DFT results

* scandium pyrosilicate (P21/c): PBEsol V/N 11.4 Å³ per atom [measured: Sc2Si2O7 (C2/m): volume 11.47 Å³/atom (diffraction)]
* Ag5Si3 (C2/m): HSE06 V/N 17.4 Å³ per atom
* C10H4F3NO2S (P21/c), at 8 GPa: rVV10 V/N 8.6 Å³ per atom [measured: C10H4F3NO2S (P21/c) at ambient pressure: volume 11.35 Å³/atom (120 K, diffraction)]
* ZrNbSe4 (P2/m), +1.5% uniaxial strain along [001]: GFN1-xTB (tight binding) (remark: doubtful: it relaxed to a cell whose proportions differ from the given one's by over 8%) V/N 20.9 Å³ per atom
* MnPd2PtNi4 (P4/mmm): LDA V/N 12.0 Å³ per atom
* Pt2SnGeSe2 (P21), -4.5% biaxial strain in the (001) plane: r2SCAN V/N 18.7 Å³ per atom
* C20H14N2O8 (P-1), at 2 GPa: rVV10 V/N 8.7 Å³ per atom [measured: C20H14N2O8 (P-1) at ambient pressure: volume 9.84 Å³/atom (296 K, diffraction)]
* Ni4AgSe8 (F-43m), +2.4% uniaxial strain along [111]: HSE06 V/N 20.4 Å³ per atom
* Li3CoC4 (Immm): SevenNet-0 (machine-learned potential) V/N 10.0 Å³ per atom
* C20H8N2S4 (P21), at 6 GPa: rVV10 V/N 9.7 Å³ per atom [measured: C20H8N2S4 (P21) at ambient pressure: volume 12.16 Å³/atom (298 K, diffraction)]
* Co2Mo2Si3Ge (P4mm): HSE06 V/N 12.3 Å³ per atom
* monoclinic Nb6C5 (C2/m): PBEsol V/N 12.0 Å³ per atom [measured: volume 12.00 Å³/atom (diffraction)]
* Ti2ZrSe4Te2 (P-3m1): rev-vdW-DF2 V/N 24.7 Å³ per atom
* HfNbSe2Te2 (C2/m): r2SCAN+rVV10 V/N 26.3 Å³ per atom
* orthorhombic inverse perovskite Ca3SiO (Pnma), at 3 GPa: HSE06 V/N 20.0 Å³ per atom [measured: Ca3SiO (Pnma) at ambient pressure: volume 20.98 Å³/atom (diffraction)]
* Ba2CuO3 (Immm), +1.2% biaxial strain in the (001) plane: SCAN V/N 17.2 Å³ per atom
* Ti3Al (P63/mmc), -0.5% biaxial strain in the (11-20) plane: HSE06 V/N 16.3 Å³ per atom [measured: unstrained Ti3Al (P63/mmc): volume 16.72 Å³/atom (300 K, diffraction)]
* TiPdGe (Pnma), +0.5% uniaxial strain along [001]: PBEsol V/N 15.2 Å³ per atom [measured: unstrained TiPdGe (P-62m): volume 15.52 Å³/atom (293 K, diffraction)]
* Pd5Ag2Te (I4mm): MS-B86bl V/N 16.3 Å³ per atom
* BFN (Fm-3m): PBEsol (remark: not the ground state) V/N 13.1 Å³ per atom
* ZrTiIr6 (Fm-3m), +1.6% uniaxial strain along [001]: LDA V/N 14.5 Å³ per atom
* Sn3S2Se2Te2 (P3m1): r2SCAN+D3(BJ) V/N 27.1 Å³ per atom
* Ag2ZnSiO4 (Pc), +0.8% biaxial strain in the (001) plane: r2SCAN V/N 13.1 Å³ per atom [measured: unstrained Ag2ZnSiO4 (Pc): volume 12.98 Å³/atom (diffraction)]
* TaAl6 (C2/m): r2SCAN V/N 16.3 Å³ per atom